[r2SCAN+rVV10] HgMg2Se4Zn in I-42m, no. 121: formation enthalpy = -0.98 eV atom⁻¹
[HSE06+D3] WSe2 in P63/mmc: theoretical minimum direct band gap = 2.12 eV, theoretical E_g (with SOC) = 1.13 eV, ρ_calc = 10.00 g cm⁻³, E_hull (compound itself excluded from the hull) = -637 meV per atom [experiment: smallest direct gap = 1.69 eV (as the energy of the A exciton, extrapolated to 0 K, by reflectance contrast spectroscopy, on a flake 20 nm thick), band gap = 1.2 eV (2H), density = 9.2 g/cm³ (hexagonal, 298 K)]
[r2SCAN] Au3I6MnO18 in P-1, no. 2: V/N = 16.1 Å³ per atom
[PBEsol] La4Si3 in I-43d, no. 220: shear modulus of elasticity = 31 GPa, Young's modulus = 79 GPa